DFT results

Calculations on In3Ta5 (Cmmm, #65) with HSE06 hybrid DFT (remark: without LO-TO splitting) yield a highest-frequency Γ mode without LO–TO splitting of 197 1/cm.

Calculations on Sc4Co (P-1) with r²SCAN+rVV10 yield a density of states within about 0.4 eV of the Fermi energy of 1.082 states/eV per atom.

With LDA+SOC, we obtain for Mg2Ti3 (R-3m, #166) (under biaxial strain of -1.6% in the (0001) plane) a net magnetic moment μ of 0.34 μB/atom.

Calculations on Hg6SeSTe4 (C2, #5) with HSE06 hybrid DFT yield a V/N of 32.1 Å³ per atom.

With PET-OMAD-S (machine-learned potential), we obtain for GaIn6P2As5 (R3m, #160) a lowest Γ-point phonon frequency excluding acoustic modes (imaginary reported as negative) of 25.24 1/cm, an orientation-averaged phonon thermal conductivity at 300 K of 12.49 W m⁻¹ K⁻¹, a κL perpendicular to c at 300 K of 12.94 W m⁻¹ K⁻¹, a κL along the c axis at 300 K of 11.57 W m⁻¹ K⁻¹ and a mean κ_lat of the monoisotopic crystal at T = 300 K of 12.52 W m⁻¹ K⁻¹.

Calculations on hydrogen fluoride (Cmc21, #36) (at 1 GPa) with r²SCAN+D3(BJ) (remark: without LO-TO splitting) yield a highest-frequency Γ mode without LO–TO splitting of 3264 1/cm.

Calculations on TlLaO3 (P63/mmc, #194) with HSE06 hybrid DFT (remark: without LO-TO splitting) yield a highest-frequency Γ mode without LO–TO splitting of 601 1/cm.

Calculations on Fe3PbSi2 (P-6m2) with r2SCAN meta-GGA yield a V/N of 15.9 Å³ per atom.

Calculations on C2Br4S2 (P21/c, #14) (in the unit cell of C2Cl4S2) with PET-MAD-S 1.6+D3(BJ) (machine-learned potential) (remark: without LO-TO splitting) yield a highest-frequency Γ mode without LO–TO splitting of 807 1/cm.

Calculations on titanium(IV) nitride (I-43d, #220) (in the unit cell of Zr3N4) with HSE06 hybrid DFT yield a computed lowest direct bandgap of 1.181 eV.

With DFT (PBEsol), we obtain for L12 Ni3Mn (Pm-3m, #221) (uniaxial strain ε = +2% along [001]) a V/N of 10.8 Å³ per atom. Measurements on unstrained Ni3Mn (Pm-3m) find a volume of 11.60 Å³/atom (diffraction).

With MACE-MPA-0 (machine-learned potential), we obtain for RhPtAl2 (P4/mmm) (remark: without LO-TO splitting) a highest-frequency Γ mode without LO–TO splitting of 285 1/cm.